PBEsol+DMFT predicts that Cr<sub>3</sub>MgS<sub>8</sub>V (space group R3m) has a largest lasting moment of a d shell in the paramagnet of 3.052 μB and a largest instantaneous moment of a d shell of 3.287 μB.
HSE06+D3 predicts that C<sub>8</sub>H<sub>2</sub>Cl<sub>4</sub>O<sub>4</sub> (space group C2/m) has a volume of 15.3 Å³ per atom.
GAM gives Heusler AlCo<sub>2</sub>Nb (pressure: 8 GPa) a net moment of 0.50 μB per atom. In the lab, AlCo2Nb (L2_1, Fm-3m) at ambient pressure shows a saturation moment per atom of 0.338 μB.
r²SCAN+D3(BJ) gives C6H10Cl4N4Pt (space group P-1) (at 2 GPa) a calculated smallest direct gap of 2.723 eV.
rSCAN predicts that Ag<sub>6</sub>AsPS<sub>6</sub> (space group R3) has an energy of formation of -0.17 eV per atom.
DFT (r2SCAN) predicts that Al<sub>2</sub>Ga<sub>2</sub>N<sub>5</sub>Sc (space group C2) has an energy of formation of -1.26 eV per atom.
PET-OMAD-S+D3(BJ) (machine-learned potential) predicts that C<sub>22</sub>H<sub>16</sub>N<sub>2</sub> (space group P2<sub>1</sub>/c) (pressure: 2 GPa) has a volume of 8.4 Å³ per atom. Experimentally, C22H16N2 (P21/c) at ambient pressure has a volume of 10.29 Å³/atom (120 K, diffraction).
optB88-vdW predicts that Fe<sub>4</sub>ReV (space group F-43m) (remark: doubtful) has a calculated band gap of 0.00 eV.